Calculated properties

DFT (PBE) gives SrPbTi2O6 [#123] (uniaxial strain ε = -1% along [001]) a V/N of 12.3 A^3/atom.
SevenNet-0 (machine-learned potential) predicts that Pb2BiNbO6 [#123] has a V/N of 15.8 A^3/atom.
SevenNet-l3i5+D3(BJ) (machine-learned potential) predicts that ordered W0.5Mo0.5SSe [#156] (biaxial ε∥ = +1.2%, (0001) plane) has a V/N of 19.2 A^3/atom.
DFT (PBE) gives anatase TiO2 [#141] (at 4 GPa) a V/N of 11.4 A^3/atom. As measured, TiO2 (I41/amd) at ambient pressure has a volume of 11.36 Å³/atom (diffraction).
MACE-MPA-0 (machine-learned potential) gives Mn2FeZnC [P4/mmm] (+0.8% uniaxial strain along [001]) a V/N of 11.5 A^3/atom.
DFT (PBEsol) predicts that VPtTe4 [#10] (biaxial ε∥ = -1.2%, (001) plane) has a V/N of 24.6 A^3/atom.
PBE+D3(BJ) gives TlGaSeTe [P3m1] (-3.6% biaxial strain in the (0001) plane) a V/N of 28.6 A^3/atom.
DFT (PBE) predicts that PbSiCSn [#156] has a V/N of 22.6 A^3/atom.
DFT (PBEsol) predicts that zinc-blende AlAs [F-43m] (at 2 GPa) has a V/N of 22.3 A^3/atom. In experiments on AlAs (F-43m) at ambient pressure, the volume is 22.67 Å³/atom (diffraction).
DFT (PBEsol) gives ZnGeTe2 [#166] a V/N of 24.0 A^3/atom.
DFT (PBE) predicts that AlBSb2 [#115] has a V/N of 24.3 A^3/atom.
DFT (PBE) predicts that LiCrS2 [#164] (remark: not the ground state) has a V/N of 16.0 A^3/atom. Experiment gives it a volume of 15.57 Å³/atom (diffraction).
GFN1-xTB (tight binding) gives ordered WSe1.75Te0.25 [#8] (uniaxial strain ε = +1.6% along [010]) a V/N of 19.1 A^3/atom.
SCAN predicts that Hf5C2N3 [#166] has a V/N of 11.7 A^3/atom.
rigid-ion Morse (force field) predicts that ordered Ge0.25Si0.75O2 [#5] has a V/N of 14.5 A^3/atom.
PET-OMAD-S+D3(BJ) (machine-learned potential) predicts that ordered In0.5Ga0.5Te [#186] has a V/N of 30.3 A^3/atom.
MACE-MPA-0 (machine-learned potential) gives Ge2BiSb3Te8 [Pm] a V/N of 30.9 A^3/atom.
PET-OMAD-S (machine-learned potential) gives CoNiSi4 [#166] (biaxial ε∥ = -2.4%, (11-20) plane) a V/N of 12.3 A^3/atom.
MACE-MPA-0 (machine-learned potential) predicts that WGeSiO6 [#3] has a V/N of 17.5 A^3/atom.
AM05 gives AlNbO4 [#115] a V/N of 9.7 A^3/atom.
revPBE predicts that K4AgAlSn2 [#12] has a V/N of 37.5 A^3/atom.
CHGNet 0.3.0 (machine-learned potential) gives MnRhPdSn [#216] (at 15 GPa) a V/N of 14.9 A^3/atom.
PET-OMat-S (machine-learned potential) gives Li4Fe3NiO8 [#166] a V/N of 9.2 A^3/atom.
DFT (PBE) predicts that orthorhombic tridymite (SiO2) [#20] (biaxial ε∥ = -2%, (001) plane) has a V/N of 15.1 A^3/atom. Experimentally, unstrained SiO2 (C2221) has a volume of 15.08 Å³/atom (diffraction).